Simulation summary

MS-PBEl gives C₄GeSi₃Ta₂ (I4̄m2) (-4.5% biaxial strain in the (110) plane) an average DOS within approximately ±0.2 eV of the Fermi level of 0.523 states/eV per atom and an average of the two in-plane principal stresses (tension taken as positive) of -9.930 GPa.

PBEsol gives Li₂AuGe (lithium gold germanide) (F4̄3m) an average DOS within approximately ±0.2 eV of the Fermi level of 0.256 states/eV per atom, a ⟨v_F⟩ of 9.755 10⁵ m/s, an unscreened plasma energy averaged over polarisation directions of 6.784 eV and a product of resistivity and electron mean free path, averaged over directions of 10.89 10⁻¹⁶ Ω m².

PBEsol predicts that CuAl₅ intermetallic (P3̄m1) has an average DOS within approximately ±0.2 eV of the Fermi level of 0.416 states/eV per atom, an unscreened plasma energy averaged over polarisation directions of 9.213 eV, an ab-plane unscreened plasma frequency of 9.799 eV, a free-carrier plasma energy in the c direction of 7.913 eV, a product of resistivity and electron mean free path, averaged over directions of 6.499 10⁻¹⁶ Ω m² and an in-plane ρλ product of 5.855 10⁻¹⁶ Ω m².

PBEsol+SOC gives CaAgZnSi2 (I-4m2) (+3% biaxial strain in the (001) plane) an average DOS within approximately ±0.2 eV of the Fermi level of 0.233 states/eV per atom.

LDA gives Ba2SrIn2 (P-3m1) an average DOS within approximately ±0.2 eV of the Fermi level of 0.844 states/eV per atom.

MS-PBEl gives AsSSn₂ (R3̄m) an average DOS within approximately ±0.2 eV of the Fermi level of 0.493 states/eV per atom and a ⟨v_F⟩ of 7.010 10⁵ m/s.

PBEsol predicts that GeSiZr₄ (I422) has an average DOS within approximately ±0.2 eV of the Fermi level of 0.509 states/eV per atom.

HSE12 gives Zr₂Ru₃PdSi₃ (zirconium ruthenium palladium silicide) (Amm2) an average DOS within approximately ±0.2 eV of the Fermi level of 0.413 states/eV per atom.

LDA predicts that Sc2PAs (R-3m) has an average DOS within approximately ±0.2 eV of the Fermi level of 0.145 states/eV per atom.

optB86b-vdW gives Pt₃Ag intermetallic (I4/mmm) an average DOS within approximately ±0.2 eV of the Fermi level of 1.328 states/eV per atom and a ⟨v_F⟩ of 2.739 10⁵ m/s.

r2SCAN gives In3P2As (P-3m1) an average DOS within approximately ±0.2 eV of the Fermi level of 0.449 states/eV per atom, an unscreened plasma energy averaged over polarisation directions of 5.807 eV, an ab-plane unscreened plasma frequency of 5.877 eV, a free-carrier plasma energy in the c direction of 5.664 eV, a product of resistivity and electron mean free path, averaged over directions of 11.75 10⁻¹⁶ Ω m² and an in-plane ρλ product of 11.59 10⁻¹⁶ Ω m².

PBEsol predicts that AuIn intermetallic (P1̄) has an average DOS within approximately ±0.2 eV of the Fermi level of 0.287 states/eV per atom, a ⟨v_F⟩ of 11.25 10⁵ m/s, an unscreened plasma energy averaged over polarisation directions of 7.399 eV and a product of resistivity and electron mean free path, averaged over directions of 11.29 10⁻¹⁶ Ω m².

Measurements on unstrained Mn3Ge (hexagonal, breathing kagome, P63/mmc) find an ordered moment of 2.2 μB (for Mn, 10 K, polarized neutron diffraction). r²SCAN+rVV10 predicts that hexagonal Mn3Ge (P63/mmc) (+2.4% biaxial strain in the (11-20) plane, other dimensions held) has an average DOS within approximately ±0.2 eV of the Fermi level of 0.778 states/eV per atom, a spin polarization P close to the Fermi level of -42.05 % and a largest local spin magnetic moment μ_spin of 3.730 μB.

revTPSS predicts that Sn₂C₃ (tin carbide) (I4̄m2) has an average DOS within approximately ±0.2 eV of the Fermi level of 0.070 states/eV per atom.

BLYP predicts that IrPdO₄ (iridium palladium oxide) (Cmmm) (+2.25% biaxial strain in the (001) plane) has an average DOS within approximately ±0.2 eV of the Fermi level of 0.835 states/eV per atom and a largest local spin magnetic moment μ_spin of 0.000 μB.

OFR2 gives As₄BIn₄Sb (R3m) an average DOS within approximately ±0.2 eV of the Fermi level of 0.073 states/eV per atom.

revTPSS predicts that cubic Laves phase SrPd2 (Fd-3m) has an average DOS within approximately ±0.2 eV of the Fermi level of 0.476 states/eV per atom.

LDA predicts that MgIn (P4/mmm) has an average DOS within approximately ±0.2 eV of the Fermi level of 0.367 states/eV per atom and a ⟨v_F⟩ of 13.41 10⁵ m/s.

LDA gives TiPt2S2Se4 (P3m1) (at 1 GPa) an average DOS within approximately ±0.2 eV of the Fermi level of 0.293 states/eV per atom.

OFR2 predicts that WN (tungsten nitride) (Pnma) has an average DOS within approximately ±0.2 eV of the Fermi level of 0.432 states/eV per atom and a total energy with respect to the WC structure type of -101.0 meV/atom.

In the lab, Ag (Fm-3m) shows a plasma energy of 9.1 eV (Drude, interband term separate). r2SCAN gives Ag (Fm-3m) an average DOS within approximately ±0.2 eV of the Fermi level of 0.257 states/eV per atom, a ⟨v_F⟩ of 14.73 10⁵ m/s, an unscreened plasma energy averaged over polarisation directions of 9.323 eV and a product of resistivity and electron mean free path, averaged over directions of 8.521 10⁻¹⁶ Ω m².

PBEsol predicts that W₂Nb intermetallic (Cmmm) has an average DOS within approximately ±0.2 eV of the Fermi level of 0.436 states/eV per atom, an unscreened plasma energy averaged over polarisation directions of 7.566 eV and a product of resistivity and electron mean free path, averaged over directions of 8.013 10⁻¹⁶ Ω m².

r2SCAN predicts that Ti4Co3Cu (Pmmm) (+4.5% shear strain between [100] and [010]) (remark: doubtful) has an average DOS within approximately ±0.2 eV of the Fermi level of 0.614 states/eV per atom, a spin polarization P close to the Fermi level of 43.21 %, a largest local spin magnetic moment μ_spin of 1.463 μB, an energy relative to the unstrained structure of 7.760 meV/atom and a shearing stress of 4.046 GPa.

r2SCAN predicts that SrCu intermetallic (R3̄m) has an average DOS within approximately ±0.2 eV of the Fermi level of 0.538 states/eV per atom and a ⟨v_F⟩ of 5.219 10⁵ m/s.

r2SCAN gives Ta4CoP (I422) an average DOS within approximately ±0.2 eV of the Fermi level of 0.419 states/eV per atom, an unscreened plasma energy averaged over polarisation directions of 1.651 eV, an ab-plane unscreened plasma frequency of 1.506 eV, a free-carrier plasma energy in the c direction of 1.907 eV, a product of resistivity and electron mean free path, averaged over directions of 52.80 10⁻¹⁶ Ω m² and an in-plane ρλ product of 58.66 10⁻¹⁶ Ω m².

r2SCAN predicts that CaCuPtSi₂ (calcium copper platinum silicide) (I4̄m2) (-1.2% biaxial strain in the (001) plane) has an average DOS within approximately ±0.2 eV of the Fermi level of 0.433 states/eV per atom, an energy relative to the unstrained structure of 2.665 meV/atom and an average of the two in-plane principal stresses (tension taken as positive) of -2.110 GPa.

OFR2 gives LaRuRh2B (P4/mmm) an average DOS within approximately ±0.2 eV of the Fermi level of 0.715 states/eV per atom.

HSE06 predicts that TiNbRu4Al2 (Pmm2) has an average DOS within approximately ±0.2 eV of the Fermi level of 0.536 states/eV per atom.

r2SCAN predicts that LuAg2 (I4/mmm) has an average DOS within approximately ±0.2 eV of the Fermi level of 0.325 states/eV per atom, a ⟨v_F⟩ of 6.955 10⁵ m/s, an unscreened plasma energy averaged over polarisation directions of 5.025 eV, an ab-plane unscreened plasma frequency of 5.146 eV, a free-carrier plasma energy in the c direction of 4.775 eV and a product of resistivity and electron mean free path, averaged over directions of 16.03 10⁻¹⁶ Ω m².

r²SCAN+SOC predicts that MoSe₃Te₃Zr₂ (P3m1) has an average DOS within approximately ±0.2 eV of the Fermi level of 0.325 states/eV per atom.

LDA gives Nb₄W₃Mo₂ intermetallic (P3̄m1) an average DOS within approximately ±0.2 eV of the Fermi level of 0.517 states/eV per atom.

r2SCAN predicts that AlNb₂C₂ (aluminum niobium carbide) (Immm) has an average DOS within approximately ±0.2 eV of the Fermi level of 0.408 states/eV per atom.